DFT-LDA predicts that Bi1 Ge1 Sb1 Te4 in C2/m ((010)-plane biaxial strain: +1%) has a calculated band gap of 0.00 eV. Experimentally, unstrained Bi1 Ge1 Sb1 Te4 (trigonal, R-3m) has a band gap of 0.2 eV.

rVV10 gives AlN in P-6m2 (started as P-6m2) a calculated band gap of 1.84 eV. In the lab, AlN (adamantine, P63mc) shows a band gap of 6.2 eV (300 K).

GW (G0W0 from PBE) gives TlInClBr in P4mm (remark: doubtful: the step to a band edge, which was taken from another method's bands, may not hold here) a calculated band gap of 2.80 eV.

PBE+D3(BJ) gives Ge<sub>3</sub>Si<sub>3</sub>N<sub>8</sub> in R-3m (+2.4% uniaxial strain parallel to [0001]) a calculated band gap of 2.28 eV.

GLLB-SC gives Ga<sub>3</sub>AlO<sub>6</sub> in Cm a calculated band gap of 5.14 eV. Measurements on Al0.5Ga1.5O3 (alloy, monoclinic beta, C2/m) find a band gap of 5.15 eV (film, XPS energy loss onset).

rev-vdW-DF2 gives PtGeSb<sub>2</sub>Te<sub>5</sub> in P3m1 a calculated band gap of 0.00 eV.

AM05 gives GeSi<sub>5</sub>N<sub>8</sub> in Pm (-1.5% equibiaxial strain in (001)) a calculated band gap of 4.05 eV.

r2SCAN meta-GGA gives TiHf<sub>2</sub>O<sub>6</sub> in C222 a calculated band gap of 4.81 eV.